{"compound": "GaAlNP", "space_group": "Pmm2", "system": "-1% biaxial strain in the (001) plane", "method": "SevenNet-l3i5 (machine-learned potential)", "E_strain [meV/atom]": 0.882, "average in-plane normal stress (+ tensile, − compressive) [GPa]": -0.948}
{"compound": "Sc4AlN5", "space_group": "Immm", "method": "WC", "cell volume per atom [Å^3/atom]": 10.7}
{"compound": "protoenstatite (MgSiO3)", "method": "LDA", "cell volume per atom [Å^3/atom]": 10.5, "measured": "volume 10.75 Å³/atom (diffraction)"}
{"compound": "wurtzite InAs", "space_group": "P63mc", "method": "PBE", "remark": "doubtful", "elastic constant C44 [GPa]": 19.65, "ν_VRH": 0.297, "Vickers hardness predicted by an empirical model [GPa]": 3.434, "polycrystalline longitudinal elastic wave velocity v_l [km s⁻¹]": 3.865, "polycrystalline shear wave velocity [km s⁻¹]": 2.076, "elastic-constant Debye temperature T_D [K]": 222.5, "measured": "InAs (F-43m): Poisson's ratio 0.282 (isotropic average of measured elastic constants), Knoop hardness 330 kgf/mm² (298 K), longitudinal speed of sound 4.28 km/s, transverse speed of sound 2.35 km/s, Debye temperature 249 K (bulk value)"}